{"compound": "Y3RuO7", "space_group": "Amm2", "system": "at 300 K", "method": "r2SCAN", "κ_lat (a axis) [W/(m K)]": 3.2, "κ_lat (b axis) [W/(m K)]": 2.0, "κL along c [W/(m K)]": 1.8}
{"compound": "La7Mo7O30", "space_group": "R-3", "system": "calculated at 600 K", "method": "r2SCAN+U", "κ_lat (a axis) [W/(m K)]": 1.3, "κ_lat (b axis) [W/(m K)]": 1.3, "κL along c [W/(m K)]": 1.6}
{"compound": "scandium sesquiselenide", "space_group": "Fddd", "system": "calculated at 300 K", "method": "r2SCAN", "κ_lat (a axis) [W/(m K)]": 4.1, "κ_lat (b axis) [W/(m K)]": 4.2, "κL along c [W/(m K)]": 3.9}
{"compound": "RbGd2CuS4", "space_group": "Cmcm", "system": "at 300 K", "method": "r2SCAN", "κ_lat (a axis) [W/(m K)]": 4.4, "κ_lat (b axis) [W/(m K)]": 2.3, "κL along c [W/(m K)]": 2.5}
{"compound": "CsGdP4O12", "space_group": "P2_1/c", "system": "calculated at 300 K", "method": "r2SCAN", "phonon thermal conductivity (κph) [W/(m K)]": 1.2, "kL (no isotope scattering) [W/(m K)]": 1.2, "lattice thermal conductivity at a grain size of 100 nm [W/(m K)]": 1.0, "phonon thermal diffusivity Dph [mm²/s]": 0.62, "constant-volume volumetric heat capacity ρc_v [MJ/(m³ K)]": 1.93, "heat-capacity-weighted anharmonic phonon linewidth as a percentage of frequency": 1.8}
{"compound": "distrontium copper trioxide", "space_group": "Immm", "system": "calculated at 600 K", "method": "r2SCAN", "phonon thermal conductivity (κph) [W/(m K)]": 4.3, "kL (no isotope scattering) [W/(m K)]": 4.3, "lattice thermal conductivity at a grain size of 100 nm [W/(m K)]": 3.3, "phonon thermal diffusivity Dph [mm²/s]": 1.6, "constant-volume volumetric heat capacity ρc_v [MJ/(m³ K)]": 2.75, "heat-capacity-weighted anharmonic phonon linewidth as a percentage of frequency": 5.2}
{"compound": "NdAlO3", "space_group": "R-3c", "system": "at 300 K", "expt.": "thermal conductivity 7.5 W/(m K) (295 K)", "method": "r2SCAN", "phonon thermal conductivity (κph) [W/(m K)]": 7.8, "kL (no isotope scattering) [W/(m K)]": 7.8, "lattice thermal conductivity at a grain size of 100 nm [W/(m K)]": 6.2, "phonon thermal diffusivity Dph [mm²/s]": 2.7, "constant-volume volumetric heat capacity ρc_v [MJ/(m³ K)]": 2.88, "heat-capacity-weighted anharmonic phonon linewidth as a percentage of frequency": 2.3}
{"compound": "CdIn4Sb4Se", "space_group": "R3m", "system": "calculated at 600 K", "method": "r2SCAN+rVV10", "phonon thermal conductivity (κph) [W/(m K)]": 2.8, "kL (no isotope scattering) [W/(m K)]": 2.8, "lattice thermal conductivity at a grain size of 100 nm [W/(m K)]": 1.6, "phonon thermal diffusivity Dph [mm²/s]": 2.2, "constant-volume volumetric heat capacity ρc_v [MJ/(m³ K)]": 1.23, "heat-capacity-weighted anharmonic phonon linewidth as a percentage of frequency": 4.2}